DFT results

Compound & Symmetry & System & lab value & Functional & Result \\
\hline
rutile cobalt(II) fluoride & - & - & shear modulus = 39.22 GPa (rutile, 298 K, Hill average from single-crystal elastic constants, resonance), Poisson's ratio = 0.347 (rutile, 298 K, Hill average from single-crystal elastic constants, ultrasonic pulse), longitudinal speed of sound = 5.438 km/s (rutile, 298 K, isotropic Hill average from single-crystal elastic constants, resonance), transverse speed of sound = 2.92 km/s (rutile, polycrystal), Debye temperature = 422.5 K (rutile, 298 K, from elastic constants, from Hill average sound velocities at room temperature, ultrasonic pulse) & PET-OMat-S (machine-learned potential) & G_H 36.34 GPa; Hill-averaged Young's modulus 96.89 GPa; isotropic Poisson ratio (VRH) 0.333; polycrystalline longitudinal elastic wave velocity v_l 5.724 km/s; polycrystalline shear wave velocity 2.865 km/s; elastic Debye temperature θ_D 416.6 K \\
Cd3ZnS3Se & R3m & - & - & Stillinger-Weber (force field) & G_H 38.41 GPa; Hill-averaged Young's modulus 96.24 GPa; elastic modulus C11 118.0 GPa; elastic modulus C12 40.58 GPa; elastic modulus C13 35.59 GPa; elastic modulus C33 124.1 GPa \\
tantalum niobium nitride (Ta2NbN3) & Imm2 & Imm2-type order, 50% pairs of dissimilar atoms & - & PET-OMAD-S (machine-learned potential) & G_H 197.8 GPa; Hill-averaged Young's modulus 489.4 GPa; isotropic Poisson ratio (VRH) 0.237; polycrystalline longitudinal elastic wave velocity v_l 6.666 km/s; polycrystalline shear wave velocity 3.914 km/s; elastic Debye temperature θ_D 587.1 K \\
wurtzite indium phosphide & P6_3mc & - & InP (F-43m): shear modulus = 34.3 GPa (isotropic average of measured elastic constants), Young's modulus = 95 GPa (polycrystal) & PBEsol & G_H 31.94 GPa; Hill-averaged Young's modulus 82.61 GPa; elastic modulus C11 112.7 GPa; elastic modulus C12 48.82 GPa; elastic modulus C13 36.42 GPa \\
TiSiC2 & R3m & - & - & PET-MAD-S 1.6 (machine-learned potential) & G_H 99.54 GPa; Hill-averaged Young's modulus 252.4 GPa; elastic modulus C11 361.6 GPa; elastic modulus C12 94.43 GPa; elastic modulus C13 90.14 GPa; elastic modulus C33 360.1 GPa \\
TiSn2S5Se & P3m1 & - & - & MACE-MPA-0+D3(BJ) (machine-learned potential) & G_H 22.79 GPa; Hill-averaged Young's modulus 56.75 GPa; elastic modulus C11 128.8 GPa; elastic modulus C12 40.98 GPa; elastic modulus C13 10.42 GPa; elastic modulus C33 33.59 GPa \\
cubic gallium antimonide & - & - & shear modulus = 34 GPa (polycrystal, 298 K), Young's modulus = 76 GPa (cubic, 298 K), C11 = 88.5 GPa (cubic, 298 K), C12 = 40.2 GPa (zincblende, 300 K), C44 = 43.16 GPa (single crystal, 298 K) & r²SCAN & G_H 34.77 GPa; Hill-averaged Young's modulus 85.74 GPa; elastic modulus C11 86.50 GPa; elastic modulus C12 36.97 GPa; elastic modulus C44 43.66 GPa \\
barium zirconium hafnium oxide (Ba3ZrHf2O9) & P4/mmm & - & - & MACE-MPA-0 (machine-learned potential) & G_H 92.84 GPa; Hill-averaged Young's modulus 232.4 GPa; elastic modulus C11 296.4 GPa; elastic modulus C12 86.29 GPa; elastic modulus C13 85.83 GPa; elastic modulus C33 295.9 GPa \\